orthorhombic Sc$_{2}$Ni$_{2}$Si [Cmce] was studied in DFT-r2SCAN, where its theoretical band gap equals 0.0 eV.
spinel MgRh2O4 [Fd-3m] was studied in DFT-PBE, where its volume equals 11 Å³/atom. Measurements on MgRh2O4 (Fd-3m) find a volume of 11.08 Å³/atom (diffraction).
Within DFT-r2SCAN, Sr₂ScPaO₆ [#14] is found to have an energy of formation of -3.6 eV/atom.
rhombohedral PbF$_{3}$ [R-3m] (no spin) was studied in DFT-r2SCAN, where its density equals 7.45 g/cm³ and its cohesive energy equals 3.63 eV/atom.
AgMgVO4 [R-3] was studied in DFT-r2SCAN, where its shear modulus equals 28.7 GPa and its Young's modulus equals 78 GPa.
Rb2PuF6 [R-3m] was studied in r2SCAN+rVV10, where its density equals 3.13 g/cm³, its energy above competing phases equals 129 meV/atom and its cohesive energy equals 4.66 eV/atom.
rhombohedral Ca$_{2}$BiIrO$_{6}$ [R-3] was studied in DFT-r2SCAN, where its spin polarisation of a current along its best direction equals 0.0 %, its largest altermagnetic splitting equals 0.00 eV and its mean altermagnetic splitting equals 0.000 eV.
Within DFT-HSE06, rhombohedral MgIn$_{2}$Se$_{4}$ [R-3m] is found to have a theoretical least direct gap of 1.28 eV.
Within r2SCAN, of the electrons alone, monoclinic CsHg$_{4}$Cl$_{5}$ [Cm] is found to have a refractive index of 1.969 and a birefringence of 0.466.
orthorhombic TiMo [Cmmm] was studied in DFT-r2SCAN, where its volume equals 16 Å³/atom.
K2CrO4 [P-3m1] was studied in DFT-HSE06, where its theoretical least direct gap equals 4.59 eV.
Within DFT-PBEsol, K₂PdI₄ (potassium palladium iodide) [P4/mmm, #123] is found to have an energy of formation of -0.9 eV/atom.
LiMn2SnN [P4/mmm] was studied in DFT-PBE, where its largest atomic moment equals 2.21 μB, its magnetisation equals 0.00 T, its size of the spin polarisation at Fermi level equals 0.0 % and its lead of parallel spins over the best other order equals -186 meV per magnetic atom.
LiSnBr3 [R3c] was studied in r2SCAN+rVV10, where its density equals 4.22 g/cm³, its energy above competing phases equals 25 meV/atom and its cohesive energy equals 3.08 eV/atom.
Within DFT-HSE06, rhombohedral LiUSe$_{2}$ [R-3m] is found to have a theoretical band gap of 0.1 eV.
tetragonal Ag$_{3}$PSe$_{4}$ [I-42m] was studied in r2SCAN+rVV10, where its density equals 5.64 g/cm³, its energy above competing phases equals 41 meV/atom and its cohesive energy equals 3.09 eV/atom.